Simulation summary

Task: estimate the PET-OMat-S (machine-learned potential) result for rhombohedral Ca4As2HI (R-3m, rhombohedral).
Answer: E_form -1.12 eV per atom

Q: What does r²SCAN give for cubic Pt7Ni (Fm-3m, cubic) ((001) biaxial strain, ε = +1%)?
A: The density is 19.76 g/cm^3, the mean NN distance is 2.756 angstrom, the d_min(Ni–first shell) is 2.756 angstrom, the maximum first-shell Ni–neighbour separation r_max is 2.787 angstrom and the out-of-plane strain ε_⊥ for the (001) orientation is -1.284 %.

As measured, Ga2SeTe2 (defect zincblende, vacancies without long-range order, F-43m) at ambient pressure has a band gap of 1.27 eV (optical transmission and reflectance).
Q: What does HISS give for orthorhombic Ga2SeTe2 (Imm2, orthorhombic) (under 8 GPa)?
A: The calculated band gap E_g is 1.48 eV.

Task: estimate the PBEsol result for CsLiCdTe2 (I-4m2).
Answer: lowest zone-center optical phonon frequency (negative if imaginary) 48.74 cm⁻¹, mean clamped-ion dielectric constant 6.173 and n_∞ (orientational average) 2.485